DFT results

## AgTlTe (Pnma), biaxially strained by +1.6% in the (001) plane
r²SCAN results
strain energy: 1.275 meV/atom
average in-plane stress (σxx + σyy)/2 (tensile > 0): 0.435 GPa

## Ba₃CoO₆ (C2/m)
HSE06 results
E_form: -1.74 eV atom⁻¹

## CsSnSb (P3m1)
PBEsol results
remark: without LO-TO splitting
maximum zone-center phonon frequency (no LO-TO splitting): 163 cm⁻¹

## TiAs₂O₆F₂ (P-3)
r²SCAN+D3(BJ) results
remark: without LO-TO splitting
maximum zone-center phonon frequency (no LO-TO splitting): 965 cm⁻¹

## TiRh₄Zn₂Al (P4/mmm)
r²SCAN results
V/N: 13.5 Å³ per atom

## GaAl₂N₂P (P3m1), uniaxial strain ∥ [11-20]: -0.75%
r²SCAN results
V/N: 13.6 Å³ per atom

## Li₂ScRhO₄ (P2/m)
SevenNet-l3i5 (machine-learned potential) results
remark: without LO-TO splitting
maximum zone-center phonon frequency (no LO-TO splitting): 513 cm⁻¹

## LaTiTaO₆ (P-31c), biaxially strained by +1% in the (0001) plane
PET-OMAD-S (machine-learned potential) results
strain energy: 1.290 meV/atom
average in-plane stress (σxx + σyy)/2 (tensile > 0): 1.643 GPa

## Cs₂K₂OCl₂ (I4/mmm)
r²SCAN results
E_form: -1.79 eV atom⁻¹

## Mg₂Cd₂ZnTe₅ (Imm2)
HSE06 results
calculated minimum direct band gap: 2.207 eV

## KGaPH (P3m1)
HSE06 results
effective mass of electrons: 0.17 m₀

## BaAsO3 (Fm-3m)
HSE06 results
remark: without LO-TO splitting
maximum zone-center phonon frequency (no LO-TO splitting): 630 cm⁻¹

## Cs₂TeBr₆ (I4/mmm)
PBEsol results
V/N: 35.7 Å³ per atom
measured: Cs2TeBr6 (Fm-3m): volume 35.85 Å³/atom (diffraction)

## SrPt3Ga4 (P4/mmm)
PBEsol results
a-axis lattice constant: 4.244 Å
c-axis length: 8.348 Å
calculated density: 10.51 g/cm³
mean nearest-neighbor separation: 2.628 Å

## PbSnTe₂ (R3m), uniaxial strain ∥ [1-100]: +2.4%
PBEsol results
remark: doubtful: the gap is so narrow that the bands may be crossed or inverted
calculated minimum direct band gap: 0.812 eV

## Mg₄ZnCdSe₆ (P1)
LDA results
remark: doubtful: it includes the strain energy of another functional's geometry
E_mix (ref. Mg₂CdSe₃ and Mg₂ZnSe₃, both Cc): 2.204 meV/atom

## HfMo₂Si₂C₅ (R3m)
r²SCAN+SOC results
E_form: 0.15 eV atom⁻¹

## WTiGeSi₃ (P4/mmm)
PET-OMAD-S (machine-learned potential) results
lowest zone-center optical phonon frequency (negative if imaginary): 74.12 cm⁻¹

## B2 AuMg (Pm-3m)
r²SCAN+SOC results
DOS within ~0.2 eV of EF: 0.273 states/eV per atom
average vF: 13.50 10⁵ m/s

## TaNb4Mo (Cmmm), -1% uniaxial strain along [100]
HSE06 results
DOS within ~0.2 eV of EF: 0.955 states/eV per atom
strain energy: 1.166 meV/atom
axial stress under uniaxial loading (tensile positive): -2.133 GPa

## BaRh2GeP (I4mm)
BEEF-vdW results
DOS within ~0.2 eV of EF: 0.441 states/eV per atom

## SrHfO₃ (Cmcm), biaxially strained by +1.5% in the (001) plane
HSE06 results
calculated band gap: 4.58 eV
measured: unstrained SrHfO3 (cubic perovskite, Pm-3m): band gap 6.1 eV

## BaZrF₆ (Cmme), biaxially strained by -1.5% in the (001) plane
HSE06 results
a-axis lattice constant: 7.555 Å
b-axis lattice constant: 11.21 Å
c-axis length: 5.658 Å
calculated density: 4.747 g/cm³
mean nearest-neighbor separation: 2.151 Å
shortest bond length from Zr to its first coordination sphere: 2.033 Å
measured: BaZrF6 (Cmme): a = 7.681, b = 11.357, c = 5.511 Å (293 K, diffraction, on the paper's own axes)

## Ir₂SnGeSe₈ (P-1)
HISS results
calculated band gap: 0.00 eV

## In₃Te₄ (R-3m), biaxially strained by +1% in the (0001) plane
optB86b-vdW results
calculated band gap: 0.00 eV

## tetragonal copper nitroprusside (FeCuC₅N₆O), biaxially strained by -2.4% in the (001) plane
PBEsol+U+SOC results
net spin moment: 0.07 μB per atom

## rock-salt CaO, biaxially strained by -1.6% in the (111) plane
LDA results
static dielectric constant: 14.0
measured: unstrained CaO (NaCl type, Fm-3m): static permittivity 12

## Cu2GeS3 (Imm2)
HSE06 results
remark: doubtful
calculated band gap: 0.64 eV
measured: Cu2GeS3 (Cc): band gap 1.59 eV (exciton photoluminescence)

## Al₂AsSb (R3m), uniaxial strain ∥ [11-20]: +1%
r²SCAN results
lowest zone-center optical phonon frequency (negative if imaginary): 64.45 cm⁻¹
orientation-averaged phonon thermal conductivity at 300 K: 45.43 W/(m·K)
lattice contribution to the thermal conductivity normal to the c axis at 300 K: 48.49 W/(m·K)
c-axis lattice thermal conductivity at 300 K: 39.30 W/(m·K)
directionally averaged lattice thermal conductivity at 300 K without isotope scattering: 46.54 W/(m·K)

## ZrNbGe₂Sb₂ (P4mm), (001) biaxial strain, ε∥ = -3%, ε⊥ = 0
r²SCAN+D3(BJ) results
DOS within ~0.2 eV of EF: 0.249 states/eV per atom
strain energy: 34.73 meV/atom
average in-plane stress (σxx + σyy)/2 (tensile > 0): -10.05 GPa

## V₃In (P4/mmm)
LDA results
V/N: 14.4 Å³ per atom

## CsLiMgS₂ (I-4m2)
HSE06 results
calculated band gap: 4.35 eV